First-principles data

| compound | symmetry | case | method | remark | volume per atom [A^3/atom] | experiment |
|---|---|---|---|---|---|---|
| ScMn3Pb2 | P-3m1 | - | DFT (PBEsol) | not the ground state | 17.9 | - |
| As4 Mg3 Mo1 | Pmn2₁ | - | DFT (PBEsol) | - | 25.8 | - |
| I4 Mg1 V1 | R3̄m | +3.6% uniaxial strain along [11-20] | rVV10 | - | 34.1 | - |
| cotunnite HfO₂ | Pnma | +2.4% biaxial strain in the (001) plane | PET-MAD-S 1.6 (machine-learned potential) | - | 10.2 | unstrained HfO2 (P21/c): volume 11.53 Å³/atom (diffraction) |
| Ba1 Li2 Sb2 Sr1 | P3̄m1 | - | hybrid DFT (HSE06) | - | 29.8 | - |
| S4 Te2 Zr3 | P3m1 | - | r2SCAN+D3(BJ) | - | 25.3 | - |
| Cd1 Rh5 | P4/mmm | - | DFT (r2SCAN) | - | 14.5 | - |
| Hf1 S6 Sn1 Zr1 | Cm | +1% biaxial strain in the (001) plane | HSE06+D3(BJ) | - | 21.9 | - |
| Mg4Ga2AsPN8 | Pm | - | DFT (PBEsol) | - | 11.4 | - |
| BeCdZn2S4 | R3m | - | MS-PBEl | - | 20.0 | - |
| Al2 Ru5 | R3̄m | - | hybrid DFT (HSE06) | doubtful | 13.9 | - |
| AlB2P2As | I-4m2 | -1% biaxial strain in the (001) plane | SCAN | - | 14.8 | - |
| Ga1 O4 P1 | I4̄ | +1.5% uniaxial strain along [110] | DFT-LDA | - | 14.6 | unstrained Ga1 O4 P1 (P3121): volume 12.74 Å³/atom (293 K, diffraction) |
| I6 Rh1 Tl1 Zn1 | P312 | - | hybrid DFT (HSE06) | - | 38.5 | - |
| Pb5Se4Te | Immm | - | rev-vdW-DF2 | - | 31.7 | - |
| Ga7PBi6 | I-4m2 | - | r2SCAN+SOC | - | 30.4 | - |